Calculated properties

rMS-RPBEl gives MgCdZn₂S₄ [#121] (ε = +1.5% along [110], all other strain components zero) a calculated lowest direct band-gap energy E_dir of 2.360 eV.
r2SCAN gives In₂Ga₄AlP₇ [#44] (uniaxial strain ε = +2% along [100]) a calculated lowest direct band-gap energy E_dir of 1.427 eV.
PBE0 gives Rb₂Li₂CaZnSe₄ [#21] a calculated lowest direct band-gap energy E_dir of 3.988 eV.
Measurements on Li3Sb (Fm-3m) find a smallest direct gap of 3.1 eV (film, optical). r²SCAN+D3(BJ) predicts that cubic Li₃Sb (strained +3.6% in shear between [110] and [001]) has a calculated lowest direct band-gap energy E_dir of 2.876 eV.
HSE12 gives Al₂BP₃ [#119] a calculated lowest direct band-gap energy E_dir of 2.146 eV.
sX-LDA predicts that GaAl2B2P5 [R3m] has a calculated lowest direct band-gap energy E_dir of 1.285 eV.
GW (G0W0@r²SCAN) gives Zr₂TiSiO₈ [#21] a calculated lowest direct band-gap energy E_dir of 4.515 eV.
HSE06 gives AgP2 [P21/c] (-1% biaxial strain in the (100) plane) a calculated lowest direct band-gap energy E_dir of 1.310 eV.